At the r²SCAN+rVV10 level, BaCaTi2O6 (Amm2) shows a cell volume per atom of 12.2 A^3/atom.

According to PBEsol, MgZnSn2O6 (R3) has a cell volume per atom of 11.4 A^3/atom.

At the LAK level, CaMgTe4 (P21/c) shows a cell volume per atom of 34.2 A^3/atom.

According to PBE, Al4PAs3 (Amm2) has a cell volume per atom of 22.9 A^3/atom.

At the PET-OMat-S (machine-learned potential) level, chalcopyrite LGSe shows a cell volume per atom of 24.1 A^3/atom. When LiGaSe2 (Pna21) is measured, the volume is 22.98 Å³/atom (diffraction).

According to PET-OMat-S (machine-learned potential), AgCl (silver(I) chloride) (P63mc) has a cell volume per atom of 27.6 A^3/atom. In experiments on AgCl (Fm-3m), the volume is 21.33 Å³/atom (diffraction).

At the revTPSS level, MoSi2-type CuZr2 shows a cell volume per atom of 18.9 A^3/atom. Measurements on it find a volume of 19.33 Å³/atom (diffraction).

According to PET-OMAD-S (machine-learned potential), AuCu5Sn4Bi2 (Cm) (-0.75% biaxial strain in the (001) plane) has a cell volume per atom of 19.7 A^3/atom.